Computed values

alpha-caesium lead iodide [Pm-3m] by MACE-MPA-0+D3(BJ) (machine-learned potential) => formation enthalpy -1.29 eV atom⁻¹; vs experiment: CsPbI3 (Pnma): formation enthalpy = -538.9 kJ/mol (solution calorimetry in DMSO)